Calculations on Al4BP5 (space group I-4m2) with r2SCAN+rVV10 (remark: doubtful: it includes the strain energy of another functional's geometry) yield an enthalpy of formation of -0.52 eV/atom.

Calculations on SrCu (space group R-3m) with rev-vdW-DF2 yield an average volume per atom of 30.5 Å^3/atom.

Calculations on Mg2Sc2Ag3Zn (space group P-4m2) with DFT-PBEsol yield a c33 of 105.1 GPa, a c44 of 55.18 GPa, a Poisson's ratio (Hill) of 0.313, a polycrystalline longitudinal elastic wave velocity vl of 4.592 km/s, a transverse acoustic velocity vT in polycrystalline form of 2.396 km/s and an elastic Debye temperature θD of 303.9 K.

Calculations on Al2Pd3Zn (space group P4/mmm) (using the Mg2Pd3Zn cell parameters) with DFT (r2SCAN) yield a DOS within ~0.2 eV of EF of 0.408 states/eV per atom.

Calculations on In7PAs6 (space group R3m) with HISS yield an electron band mass of 0.05 m₀.

Calculations on AgPb2Br5 (space group C2/c) (at p = 0.5 GPa) with DFT-PBEsol yield a lowest zone-centre optic mode frequency (negative when imaginary) of 22.05 1/cm, an orientationally averaged electronic relative permittivity εr,∞ of 6.662 and an isotropically averaged refractive index n(λ → ∞) of 2.581.

Calculations on LaCuAs (space group P63/mmc) with DFT (r2SCAN) (remark: without LO-TO splitting) yield a highest-frequency Γ mode without LO–TO splitting of 234 1/cm.

With WC, we obtain for KAuICl (space group R3m) an enthalpy of formation of -0.93 eV/atom.

With DFT-PBEsol, we obtain for KBa2O6At (space group R-3) a c44 of 11.39 GPa.

With PET-OMat-S (machine-learned potential), we obtain for Pb5Hg2S6Se (space group Imm2) (remark: without LO-TO splitting) a highest-frequency Γ mode without LO–TO splitting of 234 1/cm.

Calculations on Nb2CN (space group Amm2) with hybrid DFT (HSE06) yield an enthalpy of formation of -0.76 eV/atom.

Calculations on Li3MoO3F3 (space group R3) ((0001)-plane biaxial strain: -2%) with DFT (r2SCAN) (remark: without LO-TO splitting) yield a highest-frequency Γ mode without LO–TO splitting of 949 1/cm.

With DFT-PBEsol, we obtain for Cd5HgZn2Te8 (space group P3m1) an elastic Debye temperature θD of 164.8 K.

Calculations on NiAu8 (space group I4/mmm) with hybrid DFT (HSE06) yield a calculated band gap of 0.00 eV.

With DFT-PBEsol, we obtain for YZr2N3 (space group I4/mmm) a ρph(300 K) in the ab plane of 16.83 uOhm cm, a ρph(300 K) along c of 19.45 uOhm cm, a λep of 0.596 and an electron MFP at room temperature of 6.369 nm.

Calculations on 4H hexagonal Ag ((0001)-plane biaxial strain: -1%) with r2SCAN-L yield an average volume per atom of 17.5 Å^3/atom. In the lab, unstrained Ag (P63/mmc) shows a volume of 18.04 Å³/atom (diffraction).